{"compound": "InGaBi2", "space_group": "P4/mmm, #123", "method": "PBE", "cell volume per atom [A^3/atom]": 28.1}
{"compound": "NiRhAl3", "space_group": "P3m1, #156", "method": "SevenNet-l3i5 (machine-learned potential)", "G_Hill [GPa]": 51.91, "aggregate Young's modulus Y (VRH) [GPa]": 139.7, "elastic modulus C11 [GPa]": 214.4, "elastic modulus C12 [GPa]": 117.6, "elastic modulus C13 [GPa]": 109.7, "elastic modulus C33 [GPa]": 260.7}
{"compound": "PdNi3Ge2Si2", "space_group": "Pm", "system": "-1.5% biaxial strain in the (001) plane, other dimensions held", "method": "PET-OMat-S (machine-learned potential)", "strain-induced change in total energy [meV per atom]": 6.470, "direction-averaged in-plane stress σip (positive for tension) [GPa]": -5.261}
{"compound": "Ni7Si4", "space_group": "P-6m2", "system": "+1.5% biaxial strain in the (0001) plane", "method": "PET-OMat-S (machine-learned potential)", "cell volume per atom [A^3/atom]": 11.7}
{"compound": "InGa2N3", "space_group": "P3m1", "method": "PET-MAD-S 1.6 (machine-learned potential)", "elastic modulus C44 [GPa]": 67.41, "νH": 0.290, "empirically estimated Vickers hardness [GPa]": 12.33, "polycrystalline P-wave velocity [km/s]": 6.548, "aggregate shear-wave velocity VS [km/s]": 3.563, "Debye temperature (elastic) [K]": 506.6}
{"compound": "GeSi3", "space_group": "P-4m2, #115", "system": "+3.6% (100) biaxial strain, out-of-plane dimension fixed", "measured": "Si0.75Ge0.25 (diamond-type random alloy, Fd-3m): highest zone-centre phonon = 502 cm⁻¹ (film, 300 K, Raman scattering)", "method": "PBE", "remark": "without LO-TO splitting", "ω_max(Γ) [cm-1]": 451}
{"compound": "CaAl2HfO6", "space_group": "R32", "system": "at 2.5 GPa", "method": "LDA", "computed band-gap energy [eV]": 3.93}
{"compound": "Ir4GeSi", "space_group": "P-6m2", "method": "r²SCAN", "density of states within about 0.2 eV of the Fermi energy [states/eV per atom]": 0.481}
{"compound": "IrPtGeSi", "space_group": "Pm", "system": "+3% biaxial strain in the (001) plane", "method": "LAK", "density of states within about 0.2 eV of the Fermi energy [states/eV per atom]": 0.163}
{"compound": "In3Ga2AlP6", "space_group": "Cm, #8", "system": "constrained to the In3Ga2AlAs6 lattice", "method": "PBE", "remark": "doubtful: the gap is so narrow that the bands may be inverted", "hole conductivity effective mass (directional harmonic mean) [m₀]": 0.080}
{"compound": "Ti4WCN4", "space_group": "P3m1, #156", "method": "PBEsol", "magnetic moment [μ_B/atom]": 0.10}
{"compound": "ZrTiSe2Te2", "system": "nanosheet, ε_biax = +1.5% in plane", "method": "PBE", "lowest optical phonon frequency at Γ (imaginary shown as negative) [cm-1]": 48.21}